DFT results

Calculations on PbTlGeO3F in P-6m2 (under 5 GPa) with DFT-LDA yield a calculated direct band gap of 2.351 eV.
With MACE-MPA-0 (machine-learned potential), we obtain for FeCo5Ge2 in I4/mmm a lowest optical phonon frequency at Γ (imaginary shown as negative) of 72.46 cm^-1.
Calculations on LiIn5S4Se4 in P-42m (+1% uniaxial strain along [110]) with DFT (PBEsol) yield a mean atomic volume of 26.0 Å³ per atom.
With DFT (PBEsol), we obtain for Pb6SSe4Te in P3m1 a mean atomic volume of 28.7 Å³ per atom.
Calculations on ordered Sn0.0625Ge0.8125Si0.125 in P3m1 with DFT (r2SCAN) yield a mean atomic volume of 23.1 Å³ per atom.
With DFT (r2SCAN), we obtain for HfCr4Al3 in P4/mmm a formation energy per atom of -0.07 eV atom⁻¹.
With DFT (PBEsol), we obtain for Mo in P63/mmc a mean atomic volume of 15.6 Å³ per atom. In the lab, Mo (Im-3m) shows a volume of 15.59 Å³/atom (diffraction).
With PBEsol+DMFT, we obtain for intermetallic Ru2Ir9Co in P4/mmm a maximum dynamically screened moment of a d shell in the paramagnetic state of 0.360 μ_B, a largest equal-time local magnetic moment of any d shell of 1.562 μ_B and a quasiparticle mass enhancement of 1.133.
Calculations on Fe3GeTe2 in P6_3/mmc with r2SCAN+rVV10 yield a mean atomic volume of 19.5 Å³ per atom.
With DFT (r2SCAN), we obtain for SnPb3SeTe2S in Fmm2 a formation energy per atom of -0.50 eV atom⁻¹.
Calculations on Pb4MgS3Se2 in I4mm with DFT (PBEsol) yield an orientationally averaged effective hole mass (harmonic average) of 0.239 m_0.
Calculations on In3AuAs2Se2 in P-4m2 with PET-MAD-S 1.6 (machine-learned potential) (remark: without LO-TO splitting) yield a highest optical phonon frequency at Γ of 219 cm^-1.
With DFT (r2SCAN), we obtain for Y6SiGe5 in C2 a ⟨dNN⟩ (Y site, 7-fold coordination) of 3.035 Å.
With r2SCAN+D3(BJ), we obtain for the molybdenum rhenium sulfide MoReS4 in P-3m1 (under 1 GPa) a volumetric strain of -1.987 %.
With PET-OMat-S (machine-learned potential), we obtain for intermetallic Fe8Co3Pt2Ni3 in Amm2 ((100) plane strained biaxially by -1.6%) a mean atomic volume of 11.8 Å³ per atom.
With DFT (PBEsol), we obtain for intermetallic Hf3Pt in Pm-3n a B0 of 159 GPa.
With hybrid DFT (HSE06), we obtain for intermetallic Ir3AgCu4 in Cm ((001) plane strained biaxially by -1%) a mean density of states in a window of roughly ±0.2 eV centred on EF of 0.702 states/eV per atom.
With r2SCAN+D4, we obtain for BiOF in R-3m (remark: doubtful) an orientationally averaged effective hole mass (harmonic average) of 1.671 m_0.
Calculations on SrCoCdGa2 in P4/mmm with DFT-LDA yield a formation energy per atom of -0.31 eV atom⁻¹.
Calculations on intermetallic Fe5Co2Ni in Cmm2 (uniaxial [100] strain of -1%) with DFT (PBEsol) yield a magnetic moment per atom of 2.00 μB per atom.
Calculations on the niobium silver germanide NbAgGe2 in P4/nmm with AM05 yield a formation energy per atom of -0.20 eV atom⁻¹.
With DFT-LDA, we obtain for Co3Sn2S2 in R-3m a magnetic moment per atom of 0.13 μB per atom. When it is measured, the net moment is 0.129 μB/atom (roughly, at 2 K, by SQUID magnetometry, on a single crystal).
Calculations on BiLa4As2Te in P2/m with TASK yield a mean density of states in a window of roughly ±0.4 eV centred on EF of 0.306 states/eV per atom.
With r2SCAN+D3(BJ), we obtain for Zr2V2S5Se3 in Pm a mean density of states in a window of roughly ±0.4 eV centred on EF of 0.410 states/eV per atom, a spin polarization near the Fermi level of 77.89 % and a maximum spin magnetic moment on a single atom of 1.314 μ_B.
Calculations on intermetallic MnTiCu in P4/nmm with DFT (r2SCAN) yield a mean atomic volume of 13.0 Å³ per atom.
Calculations on the strontium calcium nickel oxide SrCaNi2O4 in I4/mmm with PET-OMat-S (machine-learned potential) yield a mean atomic volume of 12.8 Å³ per atom.
With PET-OMAD-S (machine-learned potential), we obtain for the calcium palladium gallium germanide Ca3PdGa3Ge2 in P-62m a second-order elastic constant C44 of 58.96 GPa, a Poisson's ratio (Voigt–Reuss–Hill average) of 0.213, a longitudinal wave velocity of the polycrystalline aggregate of 4.852 km s⁻¹, a transverse sound velocity vt of the polycrystalline aggregate of 2.929 km s⁻¹ and a Debye temperature from elastic wave velocities of 356.2 K.
Calculations on intermetallic KBaBi in F-43m with DFT (PBEsol) (remark: without LO-TO splitting) yield a highest optical phonon frequency at Γ of 110 cm^-1.
Calculations on the barium niobium sulfide BaNbS3 in Pm-3m ((001) plane strained biaxially by +1%) with MS-PBEl yield a mean density of states in a window of roughly ±0.2 eV centred on EF of 0.289 states/eV per atom, a strain energy Es of 1.889 meV/atom and a ⟨σ∥⟩ (tension positive) of 1.484 GPa.
Calculations on ordered VS0.5Se1.5 in Pmm2 with r2SCAN+D3(BJ) yield a mean atomic volume of 19.7 Å³ per atom.
Calculations on FeRh2Pt3 in P3m1 with optPBE-vdW (remark: doubtful: it includes the strain energy of another functional's geometry) yield a formation energy per atom of -0.01 eV atom⁻¹.
With PBE0, we obtain for the lanthanum copper antimonide La3Cu3Sb4 in I-43d a calculated direct band gap of 1.160 eV and a median optical excitation energy of 3.336 eV.